Computed values

Calculations on orthorhombic zinc germanium nitride in Pna2₁ (under biaxial strain of -1% in the (100) plane) with PET-OMat-S (machine-learned potential) yield a mean atomic volume of 11.6 A^3/atom. Measurements on unstrained ZnGeN2 (Pna21) find a volume of 11.40 Å³/atom (diffraction).

With LDA, we obtain for zirconium titanium vanadium silicide (ZrTi₂VSi₄) in Pmm2 (at 16 GPa) a mean atomic volume of 13.0 A^3/atom.

Calculations on neodymium palladium silicide (NdPd₂Si₂) in I4/mmm (under biaxial strain of +2.4% in the (001) plane) with SevenNet-0 (machine-learned potential) yield a mean atomic volume of 18.3 A^3/atom.

Calculations on Nb₃Ru₃SnGeSi₂ in Pm with PBEsol yield a mean atomic volume of 16.8 A^3/atom.

Calculations on manganese iron telluride (MnFeTe₂) in P3̄m1 with PBEsol yield a mean atomic volume of 18.7 A^3/atom.

Calculations on platinum palladium nickel silicide (Pt₄PdNi₃Si₈) in Pm (under biaxial strain of -0.8% in the (001) plane) with MACE-MPA-0 (machine-learned potential) yield a mean atomic volume of 14.0 A^3/atom.

Calculations on AlGaAs2 in Pmn21 with GFN1-xTB (tight binding) yield a mean atomic volume of 22.8 A^3/atom.

With PET-MAD-S 1.6+D3(BJ) (machine-learned potential), we obtain for Sb2Se2Te in R3m (-1% biaxial strain in the (0001) plane) a mean atomic volume of 28.6 A^3/atom. In the lab, unstrained Sb2Se2Te (R3m) shows a volume of 28.79 Å³/atom (diffraction).

Calculations on the Sc-Ni-Al compound ScNi₂Al₁₀ in Cmcm with PBE yield a mean atomic volume of 15.5 A^3/atom.

Calculations on the Fe-Co-Pt compound Fe₂CoPt₅ in P4/mmm with EAM (force field) yield a mean atomic volume of 13.4 A^3/atom.

Calculations on tantalum ruthenium nitride (TaRuN₂) in P3̄m1 with PET-OMat-S (machine-learned potential) yield a mean atomic volume of 10.4 A^3/atom.

Calculations on ordered GeS₀.₅Te₀.₅ in P4/mmm (at 3 GPa) with SevenNet-l3i5 (machine-learned potential) yield a mean atomic volume of 22.8 A^3/atom.

With r2SCAN, we obtain for ordered PbSn₀.₅Ge₀.₅ in P4̄m2 a mean atomic volume of 35.2 A^3/atom.

Calculations on trinickel boride in Pnma with r2SCAN yield a mean atomic volume of 9.2 A^3/atom. When it is measured, the volume is 9.48 Å³/atom (293 K, diffraction).

Calculations on Sc2Y2AlN5 in R3m (at 15 GPa) with PET-OMat-S+D3(BJ) (machine-learned potential) yield a mean atomic volume of 11.1 A^3/atom.

With PBEsol, we obtain for ordered Nb₀.₂₅Ta₀.₇₅P in Pm (under uniaxial strain of -1.2% in the [100] direction) a mean atomic volume of 15.7 A^3/atom.

Calculations on copper cadmium tin oxide (Cu₂CdSnO₄) in P4mm with vdW-DF-C09 yield a mean atomic volume of 13.1 A^3/atom.

With PET-MAD-S 1.6+D3(BJ) (machine-learned potential), we obtain for In3Ga2Sb5 in Cm (+1.2% uniaxial strain along [100]) a mean atomic volume of 32.1 A^3/atom.

Calculations on the Ca-Cd compound CaCd₂ in P6/mmm with r2SCAN yield a mean atomic volume of 25.9 A^3/atom.

Calculations on the Ti-Ta compound TiTa in Cmmm (under uniaxial strain of -1.6% in the [100] direction) with PET-OMAD-S (machine-learned potential) yield a mean atomic volume of 17.0 A^3/atom.

Calculations on HgGa5 in P-6m2 with PET-MAD-S 1.6 (machine-learned potential) yield a mean atomic volume of 19.3 A^3/atom.

Calculations on barium zirconium lead oxide (Ba₂ZrPbO₆) in P4/mmm with PBEsol yield a mean atomic volume of 15.2 A^3/atom.

Calculations on aluminium tantalate in P4̄m2 with r2SCAN yield a mean atomic volume of 9.8 A^3/atom. As measured, AlTaO4 (C2/m) has a volume of 11.73 Å³/atom (diffraction).

With r2SCAN, we obtain for LaYAl2O6 in P4/mmm (at 3 GPa) a mean atomic volume of 10.3 A^3/atom.

With r2SCAN, we obtain for ZnCNi3 in Pm-3m a mean atomic volume of 10.4 A^3/atom.

Calculations on NaAg₂Br₂I in P3m1 (under biaxial strain of +3% in the (112̄0) plane) with PBEsol yield a mean atomic volume of 26.2 A^3/atom.

With LDA, we obtain for ordered Sc₀.₄In₀.₂Ga₀.₄N in R3̄m (under biaxial strain of +2.25% in the (0001) plane) a mean atomic volume of 10.8 A^3/atom.

Calculations on ordered Mg₀.₅Cd₀.₅CoO₂ in P3m1 with PET-OMat-S (machine-learned potential) (remark: not the ground state) yield a mean atomic volume of 13.4 A^3/atom.

With GFN1-xTB (tight binding), we obtain for ordered AlP₀.₅As₀.₅ in P4̄m2 a mean atomic volume of 21.4 A^3/atom.

Calculations on L12 lanthanum tristannide with PBEsol yield a mean atomic volume of 27.0 A^3/atom. Measurements on it find a volume of 27.17 Å³/atom (diffraction).

Calculations on CuBiS2 in Pnma (-3% uniaxial strain along [100]) with PET-OMAD-S (machine-learned potential) yield a mean atomic volume of 21.0 A^3/atom. In experiments on unstrained CuBiS2 (Pnma), the volume is 21.85 Å³/atom (diffraction).

Calculations on GePbCSn in R3m with rev-vdW-DF2 yield a mean atomic volume of 24.2 A^3/atom.